First-principles data

PET-MAD-S 1.6 (machine-learned potential) predicts that ScNbC2 (scandium niobium carbide) (R-3m, #166) has a cell volume per atom of 12 Å3/atom.

DFT (PBEsol) predicts that the (100) facet of PtNiAl2 intermetallic (P2_1, #4) (14.2-Å-thick slab) has a work function Φ of 4.5 eV.

PET-MAD-S 1.6 (machine-learned potential) predicts that a neutral S vacancy (next to 3 Ta) in TaWS4 (P-6m2) (24-atom cell, from the pure elements) (remark: doubtful: it includes the strain energy of another functional's geometry) has a formation energy E_f of 3.3 eV.

PBEsol+D3(BJ) predicts that a neutral gallium-on-arsenic antisite defect (Ga(As)) (next to 4 Ga) in Ga2AlPAs2 (P3m1, #156) (24-atom simulation cell) has a theoretical HOMO-LUMO energy gap ΔEHL of 0.000 eV.

DFT (PBE) gives the (10-10) surface of Cd6S3TeSe2 (P31m) (19.5 Å film) an ionization potential of 5.6 eV.

HSE06 hybrid DFT gives the (111) facet of Cu2O (copper oxide) (Pn-3m, #224) (9.9-Å-thick slab) an ionization potential of 5.7 eV. As measured, the (111) surface of Cu2O (Pn-3m) has an ionisation energy of 5.78 eV ((111) face, 90 K, 6 eV laser photoemission).

MEAM (force field) gives the (11-20) facet of CoFe intermetallic (P-6m2, #187) (8.7-Å-thick slab) an E_surf of 2.3 J/m².

PBE+D3 predicts that an atomically thin sheet of GeS2 (P4_2/nmc, #137) (N = 2 layers) has an E_vac − E_CBM of 4.4 eV.

DFT (PBE) predicts that a neutral silicon-on-tungsten antisite defect (Si(W)) in WTi3Si4 (tungsten titanium silicide) (Pmm2, #25) (relative to the pure elements, supercell of 32 atoms) has a formation energy E_f of 0.7 eV.

PET-OMat-S (machine-learned potential) predicts that W3Al2MoN6 (tungsten aluminum molybdenum nitride) (Cm, #8) has an E_f of -0.5 eV per atom.

PET-OMat-S (machine-learned potential) gives Ga3Al2PSbAs3 (Cm, #8) a cell volume per atom of 24 Å3/atom.

DFT-LDA gives the (110) surface of zinc-blende CdSe (F-43m) (13.1 Å film) an E_surf of 0.5 J/m².